Computed values

LuYCl6 (#38) by hybrid DFT (HSE06) → computed bandgap 4.81 eV
CsNdNb2O7 (#123) by hybrid DFT (HSE06) (remark: 4f levels left out) → computed bandgap 2.99 eV; vs measured: CsNdNb2O7 (phase not stated): band gap 3.64 eV (powder)
Cs2Sn2IBr5 (#127) by hybrid DFT (HSE06) → computed bandgap 0.93 eV; vs measured: Cs2Sn2IBr5 (alloy, Pm-3m): band gap 1.71 eV (diffuse reflectance)
orthorhombic NaClO4 by DD-r2SCANH → computed bandgap 11.20 eV
Li2MgSn (#216) by hybrid DFT (HSE06) → computed bandgap 0.09 eV
Ti2TaGaC2 (#194) by DFT (r2SCAN) → computed bandgap 0.00 eV
Zn4Al6S13 (#217) by r2SCANh → computed bandgap 3.34 eV
WSb2O6 (P21/c) by r2SCANh → computed bandgap 1.33 eV; vs measured: WSb2O6 (P-1): band gap 2.38 eV (nanostructure, UV-vis absorption edge of a suspension)
α-BiI by hybrid DFT (HSE06) → computed bandgap 1.16 eV; vs measured: band gap 0.17 eV (roughly, a direct gap, at 80 K, by angle-resolved photoemission, on a single crystal)
GdBiF6 (#38) by DFT (r2SCAN) → computed bandgap 5.34 eV
antiperovskite Cr3GaN, spin polarisation off by DFT (r2SCAN) → computed bandgap 0.00 eV
LiNi4O8 (#8) by DFT (r2SCAN) → computed bandgap 0.43 eV
K3YCl6 (#225) by r2SCAN0 → computed bandgap 7.03 eV
Li2SrCa2O4 (#166) by an optimally tuned hybrid with spin-orbit coupling → computed bandgap 6.23 eV
Li2AuBi (#216) by hybrid DFT (HSE06) → computed bandgap 0.00 eV
Ta6Zn7 (#166) by DFT (r2SCAN) → computed bandgap 0.00 eV
AgScSe2 (#19) by hybrid DFT (HSE06) → computed bandgap 1.60 eV
NaAlS2 (#166) by an optimally tuned hybrid → computed bandgap 4.32 eV
Rb4BiBr3 (#11) by HSE06+D3 → computed bandgap 0.00 eV
AgTaKr2Cl6 (#225) by hybrid DFT (HSE06) → computed bandgap 3.92 eV
Ra2FeMoO6 (I4/mmm) by DFT (r2SCAN) → computed bandgap 0.00 eV
Cs5Rb3Pt4 (#6) by hybrid DFT (HSE06) → computed bandgap 2.36 eV
ScNbNi2Si2 (#31) by hybrid DFT (HSE06) → computed bandgap 0.00 eV
NaLiV2O6 (#5) by hybrid DFT (HSE06) → computed bandgap 4.73 eV
ZrTi (#191) by DFT (r2SCAN) → computed bandgap 0.00 eV
K2Al2As2O7 (P-3m1) by hybrid DFT (HSE06) → computed bandgap 5.63 eV
Ba2LuAuO4 (#123) by r2SCANh → computed bandgap 2.54 eV
NaCuS (#129) by DD-r2SCANH with spin-orbit coupling → computed bandgap 2.08 eV
(C2H2N4)(Cl2) (#2) by r2SCAN+D4 → computed bandgap 1.64 eV
Pb3V2O8 (R-3m) by hybrid DFT (HSE06) → computed bandgap 4.31 eV
Mn5(NH3)2Se5 (#44) by r2SCAN+rVV10 → computed bandgap 1.98 eV
CsNi2Te2 (#139) by DFT (r2SCAN) → computed bandgap 0.00 eV